γ-Si3N4 (Fd-3m)
functional: PET-MAD-S 1.6 (machine-learned potential)
volume: 8.2 Å³ per atom
measured: Si3N4 (P63/m): volume 10.40 Å³/atom (295 K, diffraction)

MgZrO3 (R3c), (11-20) surface, 5.3 Å film
functional: GGA-PBE
average nearest-neighbor distance: 1.985 angstrom
separation of the film's two opposite outermost atomic planes: 4.725 angstrom
separation of the closest pair of atoms: 1.919 angstrom